Computed values

1. ZnMoTeO6 [P21212]: HSE06 with spin-orbit coupling excess of the least direct gap over the band gap with spin-orbit coupling in HSE06 0.17 eV, valley splitting of the valence edge in HSE06 0.000 meV
2. VSeS3 [P-1, triclinic]: r2SCAN+rVV10, averaged at 300 K mean hole mass 2.81 mₑ
3. K2MnBr2F4 [C2/m, monoclinic]: r2SCAN+U formation energy -2.36 eV per atom
4. Sr2CdMoO6 [C2/m, monoclinic]: DFT (r2SCAN) (remark: without LO-TO splitting) highest zone-center phonon frequency 796 cm⁻¹
5. InHS2 [Pmn2_1, orthorhombic]: DFT (r2SCAN) density 4.05 g/cm³, energy above competing phases 18 meV/atom, cohesive energy 3.19 eV/atom
6. SrGaCl3 [R3c]: hybrid DFT (HSE06) calculated band gap 4.68 eV
7. 3R-MoTe2: r2SCAN+D4 holes' least distance to the next band, among the states near their edge 1.02 eV, hole mass in the lightest direction 1.29 mₑ, hole mass in the heaviest direction 1.77 mₑ, holes' distance to the next band at their edge 1.14 eV, mean hole mass within the layers 1.29 mₑ
8. TiO(SeO3) [P2_1/c, monoclinic]: r2SCAN, on the structure from HSE06, of the electrons alone, at long wavelengths refractive index in r2SCAN 2.046, birefringence in r2SCAN 0.179
9. BeICl [Cmmm, orthorhombic]: r2SCAN+rVV10 bulk modulus 13 GPa
10. RbZn2AsTe [P4/mmm, tetragonal]: hybrid DFT (HSE06) calculated least direct gap 1.63 eV, density 5.01 g/cm³, energy above competing phases 6 meV/atom
11. YPaO4 [I4_1/amd, tetragonal]: DFT (r2SCAN) density 8.26 g/cm³, energy above competing phases -156 meV/atom, cohesive energy 7.66 eV/atom
12. Lu4PbC2Sb [P-6m2], wavelength: 633, thickness: 10: r2SCAN+rVV10 chroma C* 6, share of sunlight that a flat surface absorbs 46 %, transmittance of daylight through a film 10 nm thick 33 %, width of the hyperbolic range of photon energy 0.32 eV, contrast of the reflectance between polarisations at 633 nm 21 points
13. L12 FeNi3 [Pm-3m], double counting: fixed, kelvin: 600: PBEsol+DMFT at 600 K with a fixed double counting magnetic ions' share of the states at the poorer edge of the gap by DMFT, taken as 0 if there is no gap or a wide band sets it 0.0 %
14. Sc2IrIn [Fm-3m, cubic]: DFT-PBE formation energy -0.64 eV per atom
15. SrBr2 [Pnnm, orthorhombic]: r2SCAN+rVV10 volume 37.1 Å³ per atom [experiment: SrBr2 (P4/n): volume 32.08 Å³/atom (diffraction)]
16. Li2Tm2Zn15 [R-3m, rhombohedral]: DFT (r2SCAN) (remark: 4f moments left out) net magnetic moment 0.00 μB per atom
17. LuTe4 [P4/nmm, tetragonal]: r2SCAN+rVV10, for the best-conducting or the mean polarisation energy of the lowest plasmon for the best-conducting or the mean polarisation 17.03 eV
18. CaAlSiH [P4/nmm, tetragonal]: DFT (r2SCAN) calculated band gap 0.00 eV
19. Hf4PdAg [P4/mmm]: DFT (r2SCAN) formation energy -0.31 eV per atom
20. AgBi3O4Cl2 [Amm2, orthorhombic]: hybrid DFT (HSE06) calculated least direct gap 3.11 eV, calculated band gap with spin-orbit coupling 2.89 eV
21. RhBe6 [P-6m2, hexagonal]: r2SCAN with the coupling to phonons Sommerfeld coefficient γ in r2SCAN 4.13 mJ/(mol K²)
22. Lu2RuIn [P4/mmm]: DFT-PBEsol logarithmic mean energy of the phonons that couple 11.1 meV, product of λ and the phonons' mean square energy 39 meV²
23. CsZnNbTe4 [I-4, tetragonal]: hybrid DFT (HSE06) calculated least direct gap 1.79 eV
24. MgAgSb [F-43m, cubic]: DFT (r2SCAN) phonon-limited resistivity at 300 K along the best direction in r2SCAN 33.03 μΩ cm